DFT results

With DFT-PBEsol, we obtain for the point defect Cs(Ba) (site 1 of 2) in Ba3NaO9Ru2 (P-3m1, trigonal) (1 in 6) a substitution energy of 4.20 eV.
Calculations on a neutral Co vacancy (next to 7 Co, 1 Cu and 4 Ni) in Co6Ni3Cu (Amm2) (30-atom cell, from the pure elements) with DFT-PBEsol yield a formation energy of 1.82 eV.
With MVS, we obtain for Nb5Se4 (I4/m) a calculated energy gap of 0.00 eV. Experimentally, it has a band gap of 0 eV (a metal, no gap).
With GAM, we obtain for the point defect Ge(Bi) in monoclinic Ba2BiO6Sb (1 in 4) (remark: doubtful: it includes the strain energy of another functional's geometry) a substitution energy of 0.55 eV.
With BEEF-vdW, we obtain for the neutral point defect Ca(i) in As3Ca2Rh4Ti (P-4m2, tetragonal) (30-atom cell) a mean density of states in a window of roughly ±0.4 eV centred on EF of 0.582 states/eV per atom.
Calculations on the point defect Sb(Se) (site 1 of 2) in a sheet of ReSeTe (1 in 12) with DFT-PBEsol yield a vacuum work function of 4.76 eV.
Calculations on a Co2PtRh(100) slab (I-4m2, tetragonal) (3.7 Å film) with DFT-r2SCAN yield a vacuum work function of 4.79 eV.
Calculations on Rh substituting for Ga (site 2 of 2) in hexagonal Ga2S3 (P61) (1 in 12) with B3LYP yield a calculated largest Eg near the Fermi energy of 2.079 eV and a calculated E_gap (HOMO-LUMO) of 2.079 eV. In the lab, undoped Ga2S3 (Cc) shows a band gap of 2.8 eV.
With DFT-HSE06, we obtain for the point defect Cu(Mg) in AuGa3Mg3Pd2 (P-62m, hexagonal) (1 in 9) (remark: doubtful) a substitution energy of 0.95 eV.
Calculations on a Co3Fe4Ni2Pt(010) slab (Amm2, orthorhombic) (5.4 Å film) with HISS (remark: doubtful) yield a mean density of states in a window of roughly ±0.2 eV centred on EF of 0.138 states/eV per atom and a spin polarization near the Fermi level of 26.02 %.
Calculations on As2CsLi4Rb (Pmm2, orthorhombic) with DFT-HSE06 yield a calculated largest Eg near the Fermi energy of 1.247 eV and a calculated E_gap (HOMO-LUMO) of 1.247 eV.
Calculations on the point defect Eu(La) (site 1 of 2) in alpha-La2O9W2 (1 in 4) with DFT-PBEsol yield a lattice parameter a of 6.945 Å, a lattice constant b of 7.199 Å, a cell parameter along the c axis of 7.375 Å, an average of the 9 shortest interatomic distances from the doping site of 2.534 Å and a volume change per atom of -0.307 %.
Calculations on the (100) surface of Zn2Ge3O8 (C2/m) (14.4 Å film) with DFT-PBEsol yield an electron affinity (EA) of 4.13 eV.
Calculations on the point defect Ag(Rh) (site 2 of 2) in Ir5Rh3 (P4/mmm, tetragonal) (8.33% Ag) with DFT (LDA) yield a mean density of states in a window of roughly ±0.4 eV centred on EF of 1.127 states/eV per atom.
Calculations on Br2CsFSn (P2_1/m, monoclinic) with HISS+SOC yield a calculated energy gap of 3.86 eV.
With MACE-MPA-0 (machine-learned potential), we obtain for the point defect Cd(Zn) in AgY5Zn2 (Fmmm, orthorhombic) (1 in 8) a substitution energy of 0.25 eV.